The (100) surface of In2Al5 in C2/m (4.5 Å film) was studied in LDA, where its work function equals 4.36 eV.
α-WP₂(100) surface (3.7-Å-thick slab) was studied in PBE, where its work function equals 4.82 eV.
Within PBEsol, VNbC(112̄0) surface in P3m1 (4.5-Å-thick slab) is found to have a work function of 3.58 eV.
The (11-20) surface of MnBi in P63/mmc (6.5 Å film) was studied in PBE, where its work function equals 4.12 eV.
Al₄YN₅(100) surface in C2/m (8.7-Å-thick slab) was studied in PBEsol, where its work function equals 4.81 eV.
Within LDA, a slab model of the (101) surface of CuO (~8 Å thick, outermost O replaced by Se) is found to have a work function of 5.03 eV.
Within r²SCAN, a two-dimensional structure of VSe₂ in P3̄m1 (4-layer stack) (remark: not the ground state; doubtful) is found to have a work function of 5.07 eV. When VSe2 (P-3m1) is measured, the work function is 5 eV (film, 1 layer, 300 K, synchrotron photoemission).
WCrB₂(010) surface in Amm2 (4.5-Å-thick slab) was studied in LDA (remark: doubtful), where its work function equals 4.87 eV.